First-principles data

- monoclinic InAlO3 in C2/m: r²SCAN heat of formation -2.54 eV per atom
- hexagonal Al4SiC4 in P6_3cm: r²SCAN heat of formation -0.21 eV per atom
- Zn2SiO4 phase III: r²SCAN+rVV10 heat of formation -2.27 eV per atom; vs experiment: Zn2SiO4 (R-3): formation enthalpy = -1636.7 kJ/mol, or -2.4233 eV/atom (298 K)
- orthorhombic Mg6Ge2Si in Immm: r²SCAN heat of formation -0.31 eV per atom
- orthorhombic Bi2Se3: r²SCAN+D4 heat of formation -0.43 eV per atom; vs experiment: Bi2Se3 (R-3m): formation enthalpy = -139.6 kJ/mol, or -0.2894 eV/atom (powder, 298 K, EMF of concentration cells)
- AgTa2Te4 in C2/m, no spin: HSE06 heat of formation -0.41 eV per atom
- cubic Zr3MoC4 in Pm-3m: r²SCAN heat of formation -0.67 eV per atom
- orthorhombic BaCu3Si2 in Cmcm: r²SCAN heat of formation -0.24 eV per atom
- monoclinic Ag3CdIn in P2_1/m: r²SCAN heat of formation -0.05 eV per atom
- tetragonal In2AsP in P-4m2: r²SCAN+rVV10 heat of formation -0.35 eV per atom
- LaAl5 in Cmcm: r²SCAN heat of formation -0.28 eV per atom
- cubic Ti6AlSb in Pm-3: PBEsol heat of formation -0.32 eV per atom
- orthorhombic Cu3AsSe4 in Pmn2_1: r²SCAN heat of formation -0.19 eV per atom; vs experiment: Cu3AsSe4 (I-42m): formation enthalpy = -157.2 kJ/mol (298 K, EMF)
- Mo3Zn2C in P4132: r²SCAN heat of formation -0.07 eV per atom
- PbO in Cmcm: r²SCAN+rVV10 heat of formation -1.22 eV per atom; vs experiment: PbO (litharge, P4/nmm): formation enthalpy = -217.3 kJ/mol (298 K)
- monoclinic SrRh3Sb2 in C2/m: r²SCAN heat of formation -0.67 eV per atom